Calculated properties

According to SevenNet-l3i5 (machine-learned potential), Mg2ZnO3 [P-3m1] has a volume per atom of 11.5 Å3/atom.
At the DFT-PBE level, AuAg5Cl6 [R3] shows a volume per atom of 27.3 Å3/atom.
At the DFT-PBEsol level, CoAgCu [P3m1] shows a volume per atom of 13.0 Å3/atom.
According to MACE-MPA-0 (machine-learned potential), Fe2CoNiB4 [Pm] (under biaxial strain of +2% in the (010) plane) has a volume per atom of 8.0 Å3/atom.
At the PET-OMat-S (machine-learned potential) level, ordered AlSe0.5S0.5 [Pmn21] (-0.8% [100] uniaxial strain) shows a volume per atom of 25.2 Å3/atom.
According to DFT-PBEsol, Ta2TiVC4 [P2/m] (under biaxial strain of +2% in the (001) plane) has a volume per atom of 10.4 Å3/atom.
According to PET-MAD-S 1.6 (machine-learned potential), Au2SnSe3 [Imm2] has a volume per atom of 27.0 Å3/atom.
According to GFN1-xTB (tight binding), TiMo2SnS8 [C2/m] (remark: doubtful: it relaxed to a cell whose proportions differ from the given one's by over 8%) has a volume per atom of 19.4 Å3/atom.
At the DFT-PBEsol level, Ti6GaAs [P-6m2] (under biaxial strain of +2% in the (0001) plane) shows a volume per atom of 15.9 Å3/atom.
According to DFT-PBE, CdZn2S3 [P3m1] has a volume per atom of 22.1 Å3/atom.
At the MACE-MPA-0 (machine-learned potential) level, iron monoboride [Pnma] (-1% [001] uniaxial strain) shows a volume per atom of 7.8 Å3/atom. Measurements on unstrained FeB (Pnma) find a volume of 8.23 Å³/atom (300 K, diffraction).
According to DFT-PBEsol, LaScInBiO6 [Pm] has a volume per atom of 14.6 Å3/atom.